Hf2S3Se [Fmm2, #42] (under 12 GPa) was studied in rVV10, where its V/N equals 17.4 Å^3/atom.
Ca2LaRuO6 [P-1, #2] was studied in r²SCAN+rVV10, where its highest spin moment of any atom equals 2.154 Bohr magnetons.
Within DFT-r2SCAN, Al4BP5 [R3m, #160] is found to have a density of 2.409 g/cm^3, an average nearest-neighbor distance of 2.250 angstrom, a cell parameter a of 3.752 angstrom, a lattice parameter c of 46.41 angstrom and an average nearest-neighbor distance at the 4-coordinate Al site of 2.338 angstrom.
BaPt2Si [Pmmn, #59] was studied in MACE-MPA-0 (machine-learned potential) (remark: without LO-TO splitting), where its ω_max(Γ) equals 325 cm^-1.
Ga3AlSe2S2 [P3m1, #156] (+1.2% uniaxial deformation along [1-100]) was studied in rev-vdW-DF2 (remark: doubtful), where its electron band mass equals 0.49 m_e.
BaInAlO4 [I4mm, #107] was studied in WC, where its V/N equals 13.0 Å^3/atom.
La2Te2S [R-3m, #166] ((0001)-plane biaxial strain: -3%) was studied in HSE06+D3, where its V/N equals 34.2 Å^3/atom.
Within DFT-PBEsol, Cr2FeGaN [P4/mmm, #123] ((001)-plane biaxial strain: +2.4%) is found to have a strain perpendicular to the (001) plane of -1.315 %.
ZrTi4N5 [I4/mmm, #139] was studied in DFT-PBEsol, where its minimum optical phonon frequency ω_min at the Γ point (imaginary modes negative) equals 139.8 cm^-1.
Ba3Mn2O5 [Immm, #71] was studied in DFT-PBEsol, where its density of states within about 0.2 eV of the Fermi energy equals 0.169 states/eV per atom, its spin polarization near EF equals -2.13 % and its highest spin moment of any atom equals 2.832 Bohr magnetons.
HfSn4S8Se2 [C2/m] was studied in r²SCAN+D3(BJ), where its V/N equals 23.7 Å^3/atom.
Ti5Ir [C2/m, #12] was studied in vdW-DF, where its density of states within about 0.2 eV of the Fermi energy equals 1.450 states/eV per atom.
Fe2PdNi9 [P4/mmm, #123] was studied in EAM (force field), where its polycrystalline shear modulus in the Voigt-Reuss-Hill approximation equals 66.87 GPa, its Young's modulus (Voigt–Reuss–Hill average) equals 175.9 GPa, its elastic modulus C11 equals 209.4 GPa, its elastic modulus C12 equals 134.3 GPa, its elastic modulus C13 equals 137.8 GPa and its elastic modulus C33 equals 192.2 GPa.
Within DFT-PBEsol, CF-type CaAl2O4 (under 16 GPa) is found to have a V/N of 8.8 Å^3/atom. As measured, CaAl2O4 (P21/c) at ambient pressure has a volume of 12.73 Å³/atom (diffraction).
Within DFT (LDA), Cs2MnF5 [P4/mmm, #123] ((001)-plane biaxial strain: +1.5%) (remark: not the ground state) is found to have a net magnetization of 0.50 Bohr magnetons per atom.
Within DFT-r2SCAN, Co3P4 [Immm] is found to have a density of states within about 0.2 eV of the Fermi energy of 0.647 states/eV per atom.
Within SevenNet-0 (machine-learned potential), Sr2Bi2O7 [Imma, #74] is found to have a minimum optical phonon frequency ω_min at the Γ point (imaginary modes negative) of 53.32 cm^-1.
Within MACE-MPA-0 (machine-learned potential), CsLi3Ta4Se12 [Im-3, #204] is found to have a speed of sound (longitudinal, polycrystalline) of 3.493 km s⁻¹, an aggregate shear-wave velocity VS of 1.907 km s⁻¹ and an elastic-constant Debye temperature TD of 220.4 K.
CaCuZn2Se4 [I-42m, #121] (+2.4% uniaxial deformation along [110]) was studied in vdW-DF-C09 (remark: doubtful: the average over energy may be far from the value at the Fermi level itself, and can even change the other way), where its density of states within about 0.2 eV of the Fermi energy equals 0.964 states/eV per atom.
Within HSE06+D3(BJ), Ta2PdS6 [C2/m, #12] (remark: doubtful) is found to have a computed VBM–CBM gap of 0.24 eV. Measurements on Ta2PdS6 (C2/m) find a band gap of 0.82 eV (nanostructure, 3 layers).
BeZn3S4 [P-43m] was studied in DFT-PBEsol, where its bulk modulus B0 equals 83 GPa.
Within DFT-r2SCAN, TaWCo3Ni3 [Amm2] is found to have an elastic-constant Debye temperature TD of 456.6 K.
Ag2NiAu [P4/mmm, #123] (under 3 GPa) was studied in DFT-HSE06, where its average band velocity magnitude at EF equals 7.179 10⁵ m/s.
Within DFT-HSE06, CaSnCl6 [R-3] (on the lattice of CaTiCl6) is found to have a computed smallest direct gap of 4.370 eV, a polycrystalline shear modulus in the Voigt-Reuss-Hill approximation of 13.55 GPa, a Young's modulus (Voigt–Reuss–Hill average) of 34.30 GPa, an elastic modulus C11 of 38.80 GPa, an elastic modulus C12 of 10.05 GPa and an elastic modulus C13 of 19.80 GPa.
Within PBEsol+DMFT, ScHfIrCo [F-43m, #216] ((110)-plane biaxial strain: +2%) is found to have a maximum dynamically screened moment of a d shell in the paramagnetic state of 0.639 Bohr magnetons, a maximum equal-time d-shell moment of 1.512 Bohr magnetons and a QP mass enhancement of 1.901.
Pt2Ge3Se5 [R-3m, #166] (under 3 GPa) was studied in DFT-r2SCAN, where its cell parameter a equals 3.828 angstrom, its lattice parameter c equals 45.51 angstrom, its density equals 8.649 g/cm^3, its average nearest-neighbor distance equals 2.656 angstrom, its shortest center-to-vertex distance in the Pt coordination polyhedron equals 2.602 angstrom and its longest Pt–neighbour distance in the first coordination sphere equals 2.611 angstrom.
Within GLLB-SC, 4H-SiC [P6_3mc, #186] (applied [1-100]–[0001] shear of +1.2%) is found to have a hole eff. mass (directional harmonic avg.) of 0.709 m_e. When unstrained SiC (4H, P63mc) is measured, the hole mass is 1 m_e (density-of-states).
Cd4MnSe4Te [I-4, #82] was studied in PET-OMat-S (machine-learned potential) (remark: without LO-TO splitting), where its ω_max(Γ) equals 197 cm^-1.
W5Al2C3 [R-3m, #166] ((11-20)-plane biaxial strain: -4.5%) was studied in WC, where its density of states within about 0.2 eV of the Fermi energy equals 0.598 states/eV per atom.
Within mTASK, GaBNAs [Cmm2, #35] (remark: doubtful) is found to have a hole eff. mass (directional harmonic avg.) of 0.812 m_e.
Within DFT-PBEsol, beta-FeB is found to have a net magnetization of 0.56 Bohr magnetons per atom. As measured, it has a saturation moment per atom of 0.56 μB (extrapolated to 0 K).
Within DFT-PBEsol, YSc2Ga3N6 [Cm, #8] is found to have an electron band mass of 0.44 m_e.